1. HfZrS4 in No. 12, 2D slab, 1 monolayer: PBE+D3(BJ) calculated direct gap Eg,dir 1.121 eV
2. SiSn(10-10) in No. 186, 7.4 Å film with H-terminated surfaces: HSE06@PBE calculated direct gap Eg,dir 1.615 eV
3. GeSb2Se4 in No. 160, 2D slab, 1 monolayer: HSE calculated direct gap Eg,dir 0.644 eV
4. sylvite (potassium chloride), (001) surface, thickness t = 12.5 Å: PBE0@PBE calculated direct gap Eg,dir 7.029 eV; vs experimental value: bulk KCl (Fm-3m): band gap = 8.4 eV (direct)
5. In4Te2SeS in No. 8, 2D slab, 1 monolayer: PBEsol+D3 calculated direct gap Eg,dir 0.966 eV
6. InB3P2Sb2(11-20) in No. 160, thickness t = 7.4 Å: HSE03 calculated direct gap Eg,dir 1.321 eV
7. WMoSe4 in No. 51, 2D slab, 3 monolayers: HSE06@PBE calculated direct gap Eg,dir 1.643 eV; vs experimental value: bulk WMoSe4 (alloy, P63/mmc): smallest direct gap = 1.6 eV (80 K, reflectance)
8. InGa2P3(11-20) in No. 156, thickness t = 7.9 Å: PBE+D3(BJ) calculated direct gap Eg,dir 1.615 eV
9. silica(110) in No. 82, thickness t = 12.5 Å: PBE0@PBE calculated direct gap Eg,dir 6.396 eV; vs experimental value: bulk SiO2 (P42/mnm): optical gap = 8.75 eV (single crystal, 290 K, optical absorption threshold)
10. GaIn3As4(11-20) in No. 160, thickness t = 10.8 Å: HSE06+D3(BJ)-ATM calculated direct gap Eg,dir 1.220 eV; vs experimental value: bulk GaIn3As4 (alloy, F-43m): band gap = 0.57 eV (13 K, photoluminescence)
11. LiBiO3 in R-3c, (11-20) surface, 10.9 Å film: HSE06@PBE calculated direct gap Eg,dir 1.075 eV; vs experimental value: bulk LiBiO3 (Pccn): optical gap = 1.8 eV (diffuse reflectance)
12. W4S7Te in No. 8, 2D slab, 1 monolayer: WC calculated direct gap Eg,dir 1.753 eV
13. Ta3N5 in Cmcm, (001) surface, 5.2 Å film: GGA-PBE calculated direct gap Eg,dir 0.863 eV
14. Cd3HgZnTe5(010) in No. 8, thickness t = 4.5 Å: PBE0@PBE calculated direct gap Eg,dir 3.279 eV
15. rubidium hexafluoroantimonate(11-20) in No. 148, thickness t = 3.9 Å: r²SCAN calculated direct gap Eg,dir 6.701 eV
16. wurtzite InN in P63mc, (11-20) surface, 5.3 Å film: GGA-PBEsol calculated direct gap Eg,dir 0.348 eV; vs experimental value: bulk InN (P63mc): band gap = 0.7 eV (300 K, direct)
17. LiAuI4 in No. 14: HSE06@PBE calculated direct gap Eg,dir 1.164 eV
18. Ga2TeSe in No. 156: HSE06@PBE calculated direct gap Eg,dir 0.936 eV; vs experimental value: GaTe0.5Se0.5 (alloy, monoclinic, C2/m): band gap = 1.8 eV (nanostructure, photoluminescence)
19. hexagonal sodium antimonide(0001), thickness t = 18.9 Å: HSE calculated direct gap Eg,dir 1.116 eV; vs experimental value: bulk Na3Sb (α, P63/mmc): band gap = 1.1 eV
20. Sb4Ga2Se6Te3 in Cm, sheet, 2 layers: PBE+D3(BJ) calculated direct gap Eg,dir 0.393 eV
21. WSTe in No. 160, 2D slab, 1 monolayer: HSE calculated direct gap Eg,dir 2.248 eV
22. yttrium orthoaluminate(11-20) in No. 167, thickness t = 10.5 Å: LDA calculated direct gap Eg,dir 4.036 eV
23. diamond cubic silicon(111) in No. 227, 12.6 Å film with H-terminated surfaces: HSE06@PBE calculated direct gap Eg,dir 2.458 eV; vs experimental value: bulk Si (crystalline silicon, Fd-3m): smallest direct gap = 3.35 eV (E0' transition)
24. niobium pentoxide(010) in No. 59, thickness t = 12.8 Å: GGA-PBEsol calculated direct gap Eg,dir 2.203 eV; vs experimental value: bulk Nb2O5 (orthorhombic, Pbam): band gap = 3.5 eV